Crystal  Symmetry  System  experimental value  Method  Remark  ω$_{max}$(Γ) [cm-1]
BaYSe$_{2}$F  P4/mmm  (001) biaxial strain, ε$_{∥}$ = -3%, ε$_{⊥}$ = 0  -  PBEsol  without LO-TO splitting  442
SrNiSeO$_{6}$  P312  pressurized to 6 GPa  -  LDA  without LO-TO splitting  745
L10 VPt  -  -  -  PET-OMat-S (machine-learned potential)  without LO-TO splitting  215
ScAlN$_{2}$  R-3m  uniaxially strained by -0.8% along [11-20]  -  r2SCAN  without LO-TO splitting  706
CrB-type yttrium monosilicide  -  uniaxially strained by -1.6% along [100]  -  r2SCAN  without LO-TO splitting  334
Bi$_{3}$S$_{3}$O$_{2}$  I4/mmm  (001) biaxial strain, ε$_{∥}$ = +2.4%, ε$_{⊥}$ = 0  -  HSE06+D3(BJ)  without LO-TO splitting  544
CrPt$_{5}$  P-62m  -  -  SevenNet-l3i5 (machine-learned potential)  not the ground state; without LO-TO splitting  172
Nb$_{2}$VRh  P4/mmm  +1.5% equibiaxial strain in (001)  -  r2SCAN  without LO-TO splitting  272
NiZnGa  P42/mmc  -  -  HSE06  without LO-TO splitting  274
CaCuO$_{2}$  P4/mmm  -  CaCuO2 (infinite-layer, P4/mmm): highest zone-centre phonon 573 cm⁻¹ (film, 300 K, infrared reflectivity)  PBEsol  without LO-TO splitting  601
Ti$_{2}$AgAl$_{3}$  Cmmm  +1.5% equibiaxial strain in (010)  -  PET-OMat-S (machine-learned potential)  without LO-TO splitting  315
La$_{2}$NiZn  Amm2  pressurized to 6 GPa  -  HSE06  without LO-TO splitting  200